First-principles data

Crystal, Space group, System, Theory, Remark, Result, lab value
Cs3AuPb2Ge2, Pmmn, -, r2SCAN+rVV10, -, formation energy -0.33 eV/atom, -
antifluorite rubidium oxide, Fm3̄m, -, hybrid DFT (HSE06), -, theoretical least direct gap 3.36 eV, -
P2-NaCoO2, P63/mmc, -, DFT (r2SCAN), -, density 5.07 g/cm³; energy above competing phases 13 meV/atom; cohesive energy 4.44 eV/atom, -
TiRhGe, P-62m, -, DFT (r2SCAN), -, volume 15.1 Å³/atom, -
Cr1 F6 Rb2, P3̄m1, -, r2SCAN+rVV10, the magnetic order is undecided, largest atomic moment 1.61 μB; magnetisation 0.17 T; lead of parallel spins over the best other order 0.0 meV per magnetic atom, -
RbSb4O6I, P6/mmm, -, hybrid DFT (HSE06), -, formation energy -1.32 eV/atom, -
Co4Fe5Ga3O16, Pm, -, r2SCAN+U, -, formation energy -1.71 eV/atom, -
Hg1 Li1 O4 V1, P4̄2₁m, -, r2SCAN+rVV10, -, formation energy -1.95 eV/atom, -
Fe1 Rb1 S2, C2, -, r2SCAN+rVV10, -, density 3.41 g/cm³; energy above competing phases 122 meV/atom; cohesive energy 3.91 eV/atom, "Fe1 Rb1 S2 (C2/c): density = 3.21 g/cm³ (X-ray density, X-ray diffraction)"
Eu1 Gd1 N2, P4/nmm, -, DFT (r2SCAN), -, formation energy -1.43 eV/atom, -
Fe3 O8 V2, P1, -, r2SCAN+U, -, magnetic moment 0.92 μB/atom, -
Cs2Zn3TeS3, C2, -, hybrid DFT (HSE06), -, theoretical band gap 3.47 eV, -
H5 Li1 O6 Te1, P1, nonmagnetic calculation, r2SCAN+rVV10, -, density 3.51 g/cm³; cohesive energy 3.77 eV/atom, -
BaSrZr2O6, P4/mmm, -, hybrid DFT (HSE06), -, theoretical band gap 4.77 eV, -
Co1 P1 W1, Pnma, compare: mixture, PBEsol against the same mixture, -, energy in PBEsol above the mixture of its competing phases -59 meV per atom, -
Br4 K2 Mo1, P4/mmm, -, r2SCAN+U, -, magnetic moment 0.00 μB/atom, -
cubic lithium nitride, -, -, hybrid DFT (HSE06), -, theoretical band gap 4.99 eV, "Li3N (hexagonal alpha-Li3N, P6/mmm): band gap = 2.18 eV (single crystal, optical measurement)"
B1 Ca2 Li2 N3, P6₃/mmc, -, DFT (r2SCAN), -, magnetic moment 0.00 μB/atom, -
F6 Mo1 Na1 Ni1, R3, -, r2SCAN+U, -, volume 13.4 Å³/atom, -
Zr3Ir2Al, Fd-3m, -, DFT (r2SCAN), -, theoretical band gap 0.00 eV, -
SbAsO3, P21/c, -, r2SCAN+D4, -, magnetic moment 0.00 μB/atom, -
Li3 O12 Sc3 Te2, R3, -, hybrid DFT (HSE06), -, theoretical band gap 5.31 eV, -
Zr2NCl, P-3m1, -, r2SCAN+rVV10, -, magnetic moment 0.00 μB/atom, -
Ba1 Ge3 Mg3 Sr2, P2₁/m, -, DFT-PBE, -, volume 27.3 Å³/atom, -
perovskite calcium zirconium sulfide, Pnma, -, DFT (r2SCAN), -, shear modulus 41 GPa; Young's modulus 104 GPa, -
Sr2B2O5, P-1, -, DFT (r2SCAN), -, density 3.64 g/cm³; energy above competing phases 12 meV/atom; cohesive energy 6.37 eV/atom, -
In1 Li2 Sb1, Fm3̄m, -, hybrid DFT (HSE06), -, theoretical band gap 0.00 eV, -
NiFeS, Cmcm, -, r2SCAN+rVV10, -, formation energy -0.27 eV/atom, -
Bi1 Cd1 K1, P4/nmm, -, r2SCAN+rVV10, -, formation energy -0.42 eV/atom, -
LuScAu, Pnma, -, DFT (r2SCAN), -, volume 22.7 Å³/atom, -
NOCl, Pnma, -, r2SCAN+D4, -, magnetic moment 0.00 μB/atom, -
Fe1 K2 O4 Si1, I4̄, -, r2SCAN+rVV10, the magnetic order is undecided, largest atomic moment 3.23 μB; magnetisation 0.40 T; lead of parallel spins over the best other order 0.0 meV per magnetic atom, -